First-principles data

zinc-blende ZnS (space group F-43m), +2% uniaxial strain along [111] by WC -> volume 19.5 Å³/atom; vs expt.: unstrained ZnS (F-43m): volume = 19.78 Å³/atom (diffraction)
Mo4CoNi (space group R-3m), at 3 GPa by GGA-PBE -> volume 15.3 Å³/atom